orthorhombic BaTiO3, biaxial ε_∥ = -2.4%, (001) plane
functional: DFT (PBEsol)
lattice constant a: 3.866 Å
lattice constant b: 5.547 Å
lattice constant c: 5.788 Å
density: 6.239 g/cm³
mean distance to the nearest neighbour: 2.057 Å
shortest distance from O to its first shell of neighbours: 1.866 Å
expt.: BaTiO3 (Amm2): a = 3.983, b = 5.675, c = 5.695 Å (diffraction, on the paper's own axes); unstrained BaTiO3 (phase not stated): density 5.9 g/cm³ (described as isotropic)

Mo2S3Se (P3m1), +2.4% uniaxial strain along [11-20]
functional: PBE+D3(BJ)
lattice constant a: 3.185 Å
lattice constant c: 12.19 Å
density: 5.611 g/cm³
mean distance to the nearest neighbour: 2.415 Å
shortest distance from S to its first shell of neighbours: 2.391 Å
longest distance from S to its first shell of neighbours: 2.420 Å

tetragonal Sc2PCl3 (#123)
functional: DFT (PBEsol)
lattice constant a: 5.154 Å
lattice constant c: 4.937 Å
density: 2.877 g/cm³
mean distance to the nearest neighbour: 2.505 Å
shortest distance from Cl to its first shell of neighbours: 2.468 Å
longest distance from Cl to its first shell of neighbours: 2.577 Å

tetragonal LiLaW2O8 (#82), biaxial ε_∥ = -1%, (001) plane
functional: DFT (PBEsol)
lattice constant a: 5.244 Å
lattice constant c: 11.34 Å
density: 6.831 g/cm³
mean distance to the nearest neighbour: 1.906 Å
shortest distance from W to its first shell of neighbours: 1.798 Å
longest distance from W to its first shell of neighbours: 1.802 Å

Bi2RuFeO6 (R3), +3.6% uniaxial strain along [0001]
functional: DFT (PBEsol)
lattice constant a: 5.572 Å
lattice constant c: 13.77 Å
density: 9.030 g/cm³
mean distance to the nearest neighbour: 2.066 Å
shortest distance from Ru to its first shell of neighbours: 2.021 Å
longest distance from Ru to its first shell of neighbours: 2.028 Å

orthorhombic YAuS2O8 (#38), at a pressure of 10 GPa
functional: DFT-LDA
lattice constant a: 6.597 Å
lattice constant b: 6.591 Å
lattice constant c: 6.120 Å
density: 5.965 g/cm³
mean distance to the nearest neighbour: 1.589 Å
mean distance from the Au site to its 6 nearest neighbours: 2.331 Å

hexagonal AlVN2H (#187), biaxial ε_∥ = -1%, (0001) plane
functional: DFT (PBEsol)
lattice constant a: 2.879 Å
lattice constant c: 6.013 Å
density: 4.114 g/cm³
mean distance to the nearest neighbour: 1.813 Å
shortest distance from V to its first shell of neighbours: 2.019 Å
longest distance from V to its first shell of neighbours: 2.019 Å

Ba2TiSnO6 (P4mm), +0.5% biaxial strain in the (001) plane
functional: DFT (PBE)
lattice constant a: 5.802 Å
lattice constant c: 4.179 Å
density: 6.341 g/cm³
mean distance to the nearest neighbour: 2.159 Å
shortest distance from Ti to its first shell of neighbours: 1.814 Å
longest distance from Ti to its first shell of neighbours: 2.007 Å